rutile TiO2 (space group P42/mnm), (100) surface, 7.0 Å film by GGA-PBE => ionization potential 7.76 eV [observed: TiO2 (P42/mnm): ionisation energy 7.57 eV (single crystal, (001) face, UPS work function plus XPS valence-band edge)]
(11-20) ZnHgSSe surface (space group P3m1), slab thickness = 8.1 Å by RPBE => ionization potential 5.74 eV
MoSeTe (space group P63mc), two-dimensional structure, layer number N = 1 by LDA (remark: doubtful) => ionization potential 5.00 eV
galena (PbS) (space group Fm-3m), (110) surface, 12.7 Å film by rSCAN => ionization potential 4.82 eV [observed: PbS (Fm-3m): ionisation energy 5 eV (photoemission threshold)]
(10-10) wurtzite ZnO surface, slab thickness = 8.5 Å by HSE06@PBE => ionization potential 7.36 eV [observed: ionisation energy 8 eV ((10-10) face)]
SnGeSe2 (space group P21/m), sheet, 1 layer by rev-vdW-DF2 => ionization potential 4.93 eV
(110) zinc-blende AlAs surface (space group F-43m), slab thickness = 4.1 Å by GGA-PBE => ionization potential 5.62 eV [observed: AlAs (F-43m): ionisation energy 6 eV]
AlGa2InS6 (space group Cm), two-dimensional structure, layer number N = 1 by revPBE+D3(BJ) (remark: doubtful) => ionization potential 6.14 eV